Simulation summary

[rMS-RPBEl] NaKSeS [P3m1]: calculated smallest direct gap = 1.737 eV
[HSE12+SOC] CdZn3Se4 [P-4m2]: calculated smallest direct gap = 2.196 eV; vs experiment: CdZn3Se4 (alloy, F-43m): band gap = 2.46 eV (film, 15 K, photoluminescence)
[HSE06] beryllium selenide [P4_2/mnm]: calculated smallest direct gap = 4.313 eV; vs experiment: BeSe (zincblende, F-43m): smallest direct gap = 5.5 eV (direct gap at zone centre)
[HSE06] CuAuIn2S4 [I-4]: calculated smallest direct gap = 0.815 eV